DFT results

crystal; space group; system; functional; remark; magnetization M [μB/atom]; measured
HfFe2; Fd-3m; -; DFT-PBEsol; -; 1.02; saturation moment per atom 1.12 μB (4.2 K, saturation magnetization)
TaCrAgO4; P4322; -; PBE+U; -; 0.00; -
L12 Pt3Mn; -; -; DFT-PBE; -; 1.09; saturation moment per atom 1.03 μB (Cu3Au type, 77 K)
Ru2Ge; P63/mmc; under 4.5 GPa; DFT-PBEsol; -; 0.21; -
CaNi5; P6/mmm; on the lattice of CaZn5; DFT-PBE; -; 0.43; -
LiMnO2; Pmmn; +1% biaxial strain in the (010) plane; LAK; -; 0.00; -
B20 MnSi; -; (001) plane strained biaxially by +0.5%; DFT-PBEsol; -; 0.49; unstrained MnSi (cubic B20, P213): saturation moment per atom 0.2 μB (single crystal, SQUID magnetometry)
VRb2I6O18; P-1; -; DFT (r2SCAN); -; 0.04; -
FeVN2; P-4m2; -; DFT-PBEsol; -; 0.15; -
LaSm; R-3m; -; DFT-PBE; -; 3.21; -
Mn2SrAs2; P-3m1; (0001) plane strained biaxially by +1.6%; DFT-PBE; -; 0.00; -
Ca5Ni2Cd; I4/mcm; -; DFT-PBE; -; 0.00; -
KNaCr2Se4; C2/m; spins alternating (001) planes; HSEsol; -; 0.00; -
CoRuMo2Ta4; R-3m; (0001) plane strained biaxially by -1%; DFT-PBE; -; 0.15; -
Ni; Im-3m; -; DFT-PBE; -; 0.53; Ni (bcc, Im-3m): saturation moment per atom 0.52 μB (film under 3.5 nm thick on GaAs(001))
CrNiP; P-62m; -; DFT-PBE; -; 0.39; CrNiP (Pnma): saturation moment per atom 0.272 μB (polycrystal, 4.2 K, SQUID magnetometry)
VCuRbO4; P31c; -; DFT (r2SCAN); -; 0.14; -
Ag2ReCl6; R-3; -; rVV10; not the ground state; 0.33; -
Cr2ZnO4; Fd-3m; ferromagnetic configuration; PBE+U; -; 0.86; -
cubic Laves phase Fe2Zr; -; -; DFT-PBE; -; 1.02; saturation moment per atom 1.047 μB (4.2 K, saturation magnetization)
C36 Laves phase Co2Ta; -; -; DFT (r2SCAN); -; 0.90; -
SnZnFe4W2; R-3m; ferromagnetic (10-10) sheets with alternating magnetization; DFT-PBE; -; 0.00; -
CoCuSr2O6; P4/mmm; +2% [100] uniaxial strain; DFT-PBE; -; 0.31; -
Mn6VSbO12; C2/m; -; PBE+U; -; 1.30; -
VPdPtSi; Pmc21; -; LAK; -; 0.59; -
face-centered cubic Er; -; +0.8% [001] uniaxial strain; DFT-PBEsol; -; 2.19; unstrained Er (hcp, P63/mmc): saturation moment per atom 8.8 μB (in strong magnetic field)
SrCo6B4; P6/mmm; -; DFT-PBE; -; 0.09; -
Ni3Pt2Fe5; P2/m; under 12 GPa; DFT-PBEsol; -; 1.55; -
PtMnAs; F-43m; lattice fixed to that of MnPtSb; DFT (r2SCAN); -; 1.40; -
Mn3ZnMgO8; P63mc; -; PBE+U; -; 0.69; -
MnFePtCo5; Pmmm; -3.6% uniaxial strain along [001], other dimensions held; DFT-PBEsol; doubtful; 1.28; -
NiVSi; F-43m; -; DFT-PBE; -; 0.30; -